DFT results

Al₄CuMn (P4/mmm) by SCAN+rVV10 => theoretical band gap E_g 0.0 eV
AgCu₆Ni (Pmm2), (010) biaxial strain, ε = -1% by DFT-HSE06 => electronic DOS in a window of about ±0.2 eV centered on the Fermi energy 0.282 states/eV per atom, energy relative to the unstrained structure 2.053 meV per atom, average in-plane stress (tensile positive) -2.751 GPa
BFeY (P4/nmm), (001) biaxial strain, ε = +1% by DFT-PBEsol => volume per atom 16 A^3/atom
AsCa₂Cu₂Sb (Ama2) by DFT-r2SCAN => ρ_calc 5.154 g/cc, mean nearest-neighbour (NN) spacing 2.661 angstrom, unit cell dimension a 8.128 angstrom, b lattice parameter 14.88 angstrom, unit cell dimension c 8.606 angstrom
SeSn₃Te₂ (P-3m1), lattice parameters set to Ge₃SeTe₂ values by DFT-PBEsol => incompressibility 97 GPa
HgPbSn₂Te₄ (Cmmm) by PET-MAD-S 1.6 (machine-learned potential) => arithmetic mean of the Voigt and Reuss shear moduli 16.84 GPa, Young's modulus (Voigt–Reuss–Hill average) 44.49 GPa, Poisson's ratio (Hill) 0.321, polycrystalline longitudinal sound velocity 2.921 km/s, polycrystalline shear wave velocity 1.500 km/s, Debye temperature Θ_D from the average sound velocity 157.5 K
Mg₃SSe₂ (Immm) by SevenNet-l3i5 (machine-learned potential) => volume per atom 20 A^3/atom
Fe₃O₉ScSr₂ (P-3m1), lattice parameters set to Sr₂LaFe₃O₉ values by TM => electronic DOS in a window of about ±0.4 eV centered on the Fermi energy 0.360 states/eV per atom, spin polarization near E_F -48.35 %, largest local magnetic moment (spin contribution) 3.045 Bohr magnetons
Ge₅S₄Se₆ (C2/m) by r2SCAN+D3(BJ) => volume per atom 22 A^3/atom
GaMn₄Si₃ (R3) by SevenNet-l3i5 (machine-learned potential) => stiffness matrix element C44 68.57 GPa, Poisson's ratio (Hill) 0.293, polycrystalline longitudinal sound velocity 6.053 km/s, polycrystalline shear wave velocity 3.273 km/s, Debye temperature Θ_D from the average sound velocity 475.4 K
Fr2KGaCl6 (Fm-3m) by AK13 => average electronic part of the relative permittivity 2.401, strong-absorption onset (α = 10 μm⁻¹) 5.137 eV, reflectance at 589 nm 5.430 %, optical constant n at 589 nm 1.608, 589 nm extinction coefficient 0.000, optical constant n at 193 nm 1.893
zirconia (Pca2₁), (010) biaxial strain, ε = -3% by DFT-HSE06 => volume per atom 11 A^3/atom [lab value: unstrained ZrO2 (Pca21): volume = 11.28 Å³/atom (diffraction)]